{"formula": "Sr2InTaO6", "sg": "C2/m", "xc": "HSE06", "calculated bandgap [eV]": 5.77, "lab value": "Sr2InTaO6 (P21/c): band gap 3.84 eV (powder, diffuse reflectance)"}
{"formula": "tetragonal GaInCa2N2", "sg": "#99", "xc": "r2SCAN+SOC", "calculated bandgap [eV]": 0.00}